Simulation summary

crystal & symmetry & case & functional & calculated smallest direct band-gap energy E_g,dir [eV] & lab value \\
\hline
Ba2YInTe5 & Cmc21 & - & r²SCAN0 & 2.35 & band gap 1.36 eV (powder, diffuse reflectance) \\
Ba2HgS5 & Pnma & on the r2SCAN+rVV10 structure & r²SCAN0 & 3.54 & - \\
ClO8Pb2Se2V & P21 & at the r2SCAN geometry & DD-RSH-CAM with spin-orbit coupling & 3.71 & - \\
KI & Fm-3m & - & HSE06, corrected for spin-orbit coupling & 4.53 & band gap 6.3 eV \\
europium diselenide & I4/mcm & - & r²SCANh & 1.07 & - \\
spinel zinc cobaltite & - & - & HSE06+D3 & 4.09 & ZnCo2O4 (Fd-3m): band gap 1.3 eV (film, x-ray photoemission and absorption with optical spectroscopy) \\
α-BiB3O6 & C2 & - & PBE0 & 6.56 & - \\
Y2Mo4O15 & P21/c & on the r2SCAN structure & an optimally tuned hybrid with spin-orbit coupling & 5.79 & - \\